Computed values

| compound | space group | case | functional | mean atomic volume [Å³/atom] | experiment |
|---|---|---|---|---|---|
| Ba3SrTe2Br4 | #6 | - | HSE06+D3(BJ) | 39 | - |
| Ba2CuAu | #194 | uniaxially strained by +0.75% along [1-100] | HSE06 | 39 | - |
| GaN | #136 | - | GFN1-xTB (tight binding) | 14 | GaN (P63mc): volume 11.52 Å³/atom (diffraction) |
| Ga4SSe3Te2 | #160 | - | HSE06+D3(BJ) | 22 | - |
| ReB2-type RuB2 | - | uniaxially strained by -1% along [0001] | PET-OMAD-S (machine-learned potential) | 9 | unstrained RuB2 (Pmmn): volume 8.97 Å³/atom (diffraction) |
| CaCu2Zn2B | P4/mmm | - | HISS | 15 | - |
| ordered Si0.5Ge0.5 | #156 | biaxially strained by +4.5% in the (0001) plane | PBEsol | 23 | - |
| ordered Cd0.75Zn0.25Se | #160 | at 1 GPa | PBEsol | 26 | - |
| BaAcGaO4 | #107 | - | PBEsol | 14 | - |
| PbTiO3 | #11 | biaxially strained by -1.5% in the (100) plane | PBEsol | 15 | unstrained PbTiO3 (P4mm): volume 12.67 Å³/atom (158 K, diffraction) |
| ordered Ga0.5Al0.5Sb | #11 | - | PBEsol | 29 | - |
| Ba2Sr2Cu | #123 | - | rMS-RPBEl | 53 | - |